Stillinger-Weber (force field) predicts that tetragonal Zn₃SSe₂ [I4̄m2] (-2% [001] uniaxial strain) has a volume of 21.8 Å³ per atom.
SevenNet-l3i5 (machine-learned potential) predicts that orthorhombic CoNiB₂ [Amm2] has a volume of 7.9 Å³ per atom.
DFT (LDA) predicts that tetragonal InH₂F [P4/mmm] has a density of states within about 0.2 eV of the Fermi level of 0.072 states/eV per atom.
DFT (LDA) predicts that tetragonal SRO (SrRuO₃) [P4/mbm] has a magnetic moment of 0.29 μB per atom. Experimentally, SrRuO3 (GdFeO3-type orthorhombic perovskite, Pnma) has a saturation moment per atom of 0.32 μB (approximate).
DFT-PBE predicts that monoclinic Li₄MnCo₃O₈ [C2/m] has a shortest distance from Co to another atom of 1.933 Å.
PET-OMat-S+D3(BJ) (machine-learned potential) gives CuPt-type In₀.₅Ga₀.₅P a volume of 22.9 Å³ per atom.
r²SCAN+D4 predicts that tetragonal LiBiO₂ [P4mm] ((100)-plane biaxial strain: +1.5%) has a volume of 14.1 Å³ per atom. As measured, unstrained LiBiO2 (Ibam) has a volume of 14.51 Å³/atom (diffraction).
DFT (LDA) predicts that a two-dimensional crystal of molybdenum diselenide (MoSe₂) (uniaxially strained in-plane by +2.4%, normal to a shortest lattice vector, remaining dimensions unchanged) has a hole mass (harmonic mean over directions) of 0.612 m_e, an energy relative to the unstrained cell of 6.370 meV/atom and a uniaxial stress, positive in tension of 2.707 N/m.
DFT-PBEsol gives tetragonal ordered Cd₀.₅Zn₀.₅O [P4̄m2] (+2.4% biaxial strain parallel to (001), zero out-of-plane strain) a mean distance to the nearest neighbour of 2.070 Å, a shortest distance from O to its first shell of neighbours of 2.020 Å and a longest distance from O to its first shell of neighbours of 2.220 Å.
WC predicts that hexagonal Li₂HgPb [P6₃/mmc] (remark: doubtful: differences from other cells or methods may come from unequal k-meshes, smearings or other settings) has a lowest optical phonon at the zone centre (negative if imaginary) of -51.31 cm⁻¹.
PET-MAD-S 1.6 (machine-learned potential) gives hexagonal close-packed lithium metal (+2% [112̄0] uniaxial strain) a volume of 21.4 Å³ per atom. As measured, unstrained Li (P63/mmc) has a volume of 21.34 Å³/atom (78 K, diffraction).
DFT-PBE predicts that rhombohedral CoNi₄Si₁₀ [R3̄m] (ε = +1.5% along [0001], all other strain components zero) has a mean distance to the nearest neighbour of 2.340 Å, a shortest distance from Ni to its first shell of neighbours of 2.344 Å and a longest distance from Ni to its first shell of neighbours of 2.420 Å.